DFT results

* wurtzite ZnS (space group P63mc), -0.75% biaxial strain in the (10-10) plane: PET-MAD-S 1.6 (machine-learned potential) volume 19.4 Å³/atom; vs expt.: unstrained ZnS (P63mc): volume = 19.81 Å³/atom (diffraction)
* Bi2LaO6Sc (space group R3): PBE calculated smallest direct gap 3.143 eV
* Ga2ScAlO6 (space group P1): r²SCAN volume 10.8 Å³/atom
* CdN2Si (space group P-6m2): r²SCAN density of states within about 0.2 eV of the Fermi level 0.411 states/eV per atom, mean Fermi velocity 3.971 10⁵ m/s
* Mo2Ta2W (space group Fmmm), +1.6% strain applied along the [001] axis: PBEsol volume 16.3 Å³/atom
* LaGaO3 (space group Imma): r²SCAN+D4 volume 11.7 Å³/atom; vs expt.: LaGaO3 (Pnma): volume = 11.74 Å³/atom (diffraction)
* Al2PAs (space group P3m1), on the lattice of Ga2PAs: GFN1-xTB (tight binding) shear modulus (Hill average) 28.22 GPa, Young's modulus (Hill average) 70.14 GPa, elastic constant C11 88.84 GPa, elastic constant C12 28.52 GPa, elastic constant C13 20.78 GPa, elastic constant C33 91.06 GPa
* sapphire (aluminium oxide), -2.4% (0001) biaxial strain: HSE06@PBE calculated smallest direct gap 8.166 eV; vs expt.: unstrained Al2O3 (α (sapphire), R-3c): band gap = 8.8 eV
* lithium tetrachlorogallate (LiGaCl4) (space group C2/m): LDA volume 19.5 Å³/atom
* B2NP (space group R3m), under biaxial strain of -2.4% in the (0001) plane, other dimensions fixed: LDA mean distance to the nearest neighbour 1.652 Å, shortest distance from B to its first shell of neighbours 1.554 Å, longest distance from B to its first shell of neighbours 1.944 Å
* CGeSn2 (space group R3m): PBE density of states within about 0.2 eV of the Fermi level 0.346 states/eV per atom, mean Fermi velocity 8.907 10⁵ m/s
* ZrTa3Nb4N8 (space group P3m1): WC (remark: doubtful: it includes the strain energy of another functional's geometry) energy of formation -1.60 eV/atom
* cubic K2O3Sn2: PBEsol hole mass (harmonic mean over directions) 0.199 m_e
* ordered NiGe0.25Si0.75 (space group Amm2), -0.75% (001) biaxial strain: GFN1-xTB (tight binding) volume 13.3 Å³/atom
* ordered Cd0.5Zn0.5Te (space group P3m1), +0.8% (0001) biaxial strain: PBE+D3(BJ) hole mass (harmonic mean over directions) 0.214 m_e
* C2MoTa (space group R-3m), +2.4% (10-10) biaxial strain: r²SCAN (remark: doubtful: it includes the strain energy of another functional's geometry) energy relative to the unstrained cell 12.97 meV/atom
* Hg3SSeTe (space group P3m1): PBE+D3 energy of formation -0.12 eV/atom
* ordered ZrS1.5Se0.5, nanosheet, using the Sn2S3Se cell parameters: PBE electron affinity 5.38 eV
* rhenium hexachloride (ReCl6) (space group R-3): r²SCAN+rVV10 lattice constant a 5.930 Å, lattice constant c 16.24 Å, density 4.018 g/cm³, mean distance to the nearest neighbour 2.284 Å, shortest distance from Cl to its first shell of neighbours 2.284 Å, longest distance from Cl to its first shell of neighbours 2.284 Å
* TaWCN (space group R3m): r²SCAN volume 10.9 Å³/atom
* AlBiO6ScTi (space group R3), +1.6% (0001) biaxial strain: LDA calculated band gap 0.00 eV
* Cu2P2O7 (space group C2), on the lattice of Cu2V2O7: PBE net moment 0.00 μB/atom
* BST50 (BaSrTi2O6) (space group I4mm), [100]–[001] shear strain: +3.6%: PBEsol (remark: doubtful: the cells may differ in a second way, such as a distortion that only some of them made, so their differences needn't come from the stated change) mean distance to the nearest neighbour 2.057 Å, shortest distance from Ba to its first shell of neighbours 2.739 Å, longest distance from Ba to its first shell of neighbours 2.891 Å
* LuNi5 (space group P6/mmm), -2.4% biaxial strain in the (11-20) plane: PBEsol density of states within about 0.2 eV of the Fermi level 1.094 states/eV per atom, spin polarisation near the Fermi level -10.20 %, largest spin moment on one atom 0.268 μB, energy relative to the unstrained cell 15.75 meV/atom, mean in-plane stress, positive in tension -8.174 GPa